Cu₂CdSiSe₂Te₂ [C2]
functional: mBEEF
calculated smallest direct gap: 0.826 eV

Hg₃S₂Se [P6₃mc], (0001) in-plane biaxial strain of +3%
functional: HSE06 hybrid DFT
calculated smallest direct gap: 0.162 eV
energy relative to the unstrained cell: 14.47 meV/atom
mean in-plane stress, positive in tension: 2.696 GPa

Na₂Li₂MgZnTe₄ [Cm], uniaxial ε_[010] = +3.6%, ε_⊥ = 0
functional: PBE0
calculated smallest direct gap: 2.510 eV

NaCuCdS2 [P3m1], at 3 GPa
functional: DSH
calculated smallest direct gap: 2.086 eV

C2As2F12N2Te4 [P21/c]
functional: r²SCAN0
calculated smallest direct gap: 2.988 eV

Ba₄AsTe₂Br [I4/mmm], keeping the Ba₄SbTe₂Br lattice
functional: PBEsol0
calculated smallest direct gap: 2.209 eV

LiAg₃HfTe₄ [P4̄3m]
functional: DFT-LDA
calculated smallest direct gap: 1.897 eV

C3Br6 [P-1]
functional: sX-LDA
calculated smallest direct gap: 3.053 eV

nitronium nitrate (N2O5) [P63/mmc], at 0.5 GPa
functional: GW (G0W0@HSE06)
calculated smallest direct gap: 6.227 eV

In₃PAsSb [Pm], uniaxial strain ε = -1.2% along [100]
functional: HSE06 hybrid DFT
calculated smallest direct gap: 0.234 eV

BaScAuTe3 [Cmcm], -0.8% biaxial strain in the (001) plane
functional: r2SCAN meta-GGA
calculated smallest direct gap: 0.695 eV

Ba₂PbS₃ [P3̄m1], keeping the Ba₂CaS₃ lattice
functional: TASK
calculated smallest direct gap: 3.329 eV

Mg₃S₂Te [P3̄m1]
functional: GW (G0W0@HSE06)
calculated smallest direct gap: 2.332 eV

C₄H₁₀N₄O₂ [P1̄], pressurized to 2 GPa
functional: HSE06+D3
remark: doubtful: the cell may not be fully relaxed
calculated smallest direct gap: 6.435 eV
hole mass (harmonic mean over directions): 6.708 m_e

Bi₂OS₂ [P4/nmm], (001) in-plane biaxial strain of -0.75%
functional: DD-PBE0
calculated smallest direct gap: 1.193 eV
observed: Bi2OS2 (P4/nmm): optical gap = 0.99 eV (from a Tauc plot that assumes a direct transition, at an unstated temperature, by diffuse reflectance, on a powder)

InAl5As3P3 [P3m1]
functional: HSE06 hybrid DFT
calculated smallest direct gap: 2.049 eV